First-principles data

Calculations on WS₂ (space group R3̄m, no. 166) with r2SCAN+D3(BJ) (remark: doubtful) yield a lattice constant c of 18.14 Å.
Calculations on In₂Rh (101̄0) (space group P6̄2m, no. 189) (slab thickness = 6.4 Å) with N12 yield a calculated band gap of 0.0 eV.
As measured, CeO2 (Fm-3m) has an ionisation energy of 7.7 eV (film, (111) face, photoelectron spectroscopy). With optB88-vdW, we obtain for cubic CeO₂ (111) (slab thickness = 9.3 Å) an ionization energy of 6.4 eV.
Calculations on a (11-20) film of Rb2K2BeAs2 (about 8 Å thick (on the ordered crystal's own axes), with Mg for the outermost Be) with SOGGA yield an electron affinity of 2.6 eV.